Calculated properties

Within r2SCAN+rVV10, Sb8Se3 (R-3m) is found to have a net moment of 0.00 μB per atom.

Tb2CrSbO7 (Imma, no. 74) (U: 5, valence: 3) was studied in r2SCAN+U, with Tb³⁺ and U = 5 eV, where its position of the highest filled 4f level by r2SCAN+U equals -2.5 eV and its position of the lowest empty 4f level by r2SCAN+U equals 3.7 eV.

PdAl35N36 (P3m1, no. 156) was studied in DFT-r2SCAN, where its net moment equals 0.00 μB per atom.

Within r2SCAN, from the Fermi surface, Gd2MgIr2 (Immm) is found to have a mean plasma frequency of 3.44 eV.

Within DFT-HSE06, Bi2TeSe2 (R3m, no. 160) is found to have a calculated least direct gap of 0.64 eV. As measured, Bi2TeSe2 (alloy, R-3m) has a band gap of 0.25 eV (ARPES at 10-80 K).

AuAsO4 (C2/c, no. 15) was studied in DFT-r2SCAN, where its bulk modulus equals 28 GPa.

Within DFT-r2SCAN, a (10-1)-oriented La2AuP2O surface (C2/m, no. 12) is found to have a surface energy of 0.81 J/m².

CuIn2AsS2 (I-4m2, no. 119) was studied in DFT-r2SCAN, where its bulk modulus equals 67 GPa.

Within SCAN, H-type lanthanum pyrosilicate is found to have an energy of formation of -3.52 eV per atom.

Interstitial Na in CaLu2O4 (Pnma) was studied in DFT-r2SCAN, where its volume that one added Na atom takes up equals 17.3 Å³ and its change of the cell's net moment with one Na atom added equals 0.00 μB.

Within r2SCAN+rVV10, Mg2CdSe3 (Cmc2_1, no. 36) is found to have a net moment of 0.00 μB per atom.

Within DFT-r2SCAN, a (110)-oriented SrPtSi surface (P2_13, no. 198) is found to have a surface energy of 1.10 J/m².

ordered GeSe0.25S0.75 (P-1, no. 2) was studied in r2SCAN+D4, where its bulk modulus equals 27 GPa.

Within DFT-r2SCAN, Cu2InBSe4 (I-42m, no. 121) is found to have a bulk modulus of 77 GPa.

Cu2BeSiSe4 (I-42m, no. 121) was studied in DFT-r2SCAN, where its density equals 5.06 g/cm³, its energy above competing phases equals 37 meV/atom and its cohesive energy equals 3.77 eV/atom.

Within DFT-r2SCAN, ScTe (scandium monotelluride) (Fm-3m, no. 225) is found to have a net moment of 0.00 μB per atom.